Computed values

crystal, symmetry, case, theory, calculated smallest direct gap [eV], measured
SnO2, P63mc, "free-standing 2D crystal, 1-layer slab", r²SCAN+D3(BJ), 4.003, "bulk SnO2 (rutile, P42/mnm): band gap = 3.7 eV (0 K)"
SnGe2O6, C2/c, -, LAK, 3.386, -
WSeS, P-3m1, -, LDA, 1.692, "WSeS (alloy, P63/mmc): optical gap = 1.77 eV (1 layer, micro-photoluminescence peak)"
O3-type NaCoO2, -, -, PBEsol, 0.931, -
zinc-blende GaP, F-43m, "(110) surface, 7.8 Å film", LAK, 2.484, bulk GaP (F-43m): smallest direct gap = 2.77 eV (E0 transition)
Hg2STe, R3m, "(11-20) surface, 4.4 Å film", PBE, 1.292, -
ordered Mg0.5Cd0.5Se, P3m1, -, PBEsol, 1.391, -
ordered Sn0.5Ge0.25Si0.25, C2/m, "(110) slab, 18.3 Å film with H-terminated surfaces", revPBE, 0.400, -
HfSiO4, Cmmm, "(010) slab, slab thickness = 13.1 Å", r2SCAN, 2.201, -
tetragonal TlInSe2, I4/mcm, "(101) surface, 5.2 Å film", PBEsol, 1.548, "bulk TlInSe2 (TlSe type, I4/mcm): smallest direct gap = 1.36 eV (single crystal, forbidden direct transition fit, optical absorption)"
La2GeBr2, R-3m, "free-standing 2D crystal, 3 ML", LDA, 0.397, -
CdCl2, R-3m, "sheet, 1 layer", r²SCAN+D4, 4.702, "bulk CdCl2 (R-3m): band gap = 6.4 eV (single crystal, near-normal-incidence reflectance)"
B3P2N, Cmcm, -, HSE06, 0.474, -
Ba3SrBi2, Immm, "(100) surface, 10.6 Å film", PBEsol, 0.292, -
InGaAlSb3, Imm2, "(100) slab, slab thickness = 4.4 Å", HSE06, 1.516, -
GaAlTe2, P3m1, "sheet, 1 layer", HSE06@PBE, 2.939, -
SnSO4, Pnma, "sheet, 2 layers", rev-vdW-DF2, 3.858, -
anatase-type ZrO2, -, "(001) slab, slab thickness = 10.8 Å", HSE06@PBE, 5.250, "bulk ZrO2 (monoclinic, P21/c): smallest direct gap = 5.3 eV (electron energy loss spectroscopy)"
CsI, Fm-3m, "(110) slab, slab thickness = 8.3 Å", HSE06@PBE, 4.102, bulk CsI (Pm-3m): band gap = 6.2 eV
Ga2NAs, R3m, "(11-20) surface, 3.6 Å film", PBEsol+D3, 2.187, -
Cs2AgGaCl6, P-3m1, "(11-20) slab, slab thickness = 14.8 Å", HSE06, 3.681, -
CdZn3S2Se2, P3m1, "(11-20) surface, 10.0 Å film", revPBE, 1.814, -
hexagonal La2O3, -, -, HSE06@PBE, 5.780, "La2O3 (C-form, Ia-3): optical gap = 5.6 eV (film, onset of strong absorption, UV absorption edge)"
InS, P63/mmc, "free-standing 2D crystal, 1-layer slab", HSEsol, 2.837, "bulk InS (orthorhombic, Pnnm): smallest direct gap = 2.58 eV (single crystal, 10 K, optical absorption)"
ordered PbSe0.8Te0.2, C2/m, -, PBE, 0.376, -
CdHgZnS3, Cm, -, PBE, 0.635, -
ilmenite-type ZnSnO3, R-3, "(0001) surface, 9.5 Å film", PBE0@PBE, 4.410, "bulk ZnSnO3 (R-3): band gap = 3.7 eV (powder, optical absorption)"
argutite (GeO2), -, "(100) slab, slab thickness = 4.5 Å", HSE06@PBE, 4.230, "bulk GeO2 (rutile, P42/mnm): band gap = 4.68 eV (10 K, optical absorption)"
AlYO3, P3m1, -, HSE06@PBE, 5.044, -
BAs, P3m1, "free-standing 2D crystal, 2 ML", HSE06@PBE, 1.134, "bulk BAs (zinc blende, F-43m): smallest direct gap = 4.12 eV (300 K, spectroscopic ellipsometry)"
Li3Al2GaO6, C2/m, "(010) surface, 12.8 Å film", GLLB-SC, 7.088, -
Sc2AlN3, Cmc21, "(100) surface, 16.0 Å film", PBE, 0.962, -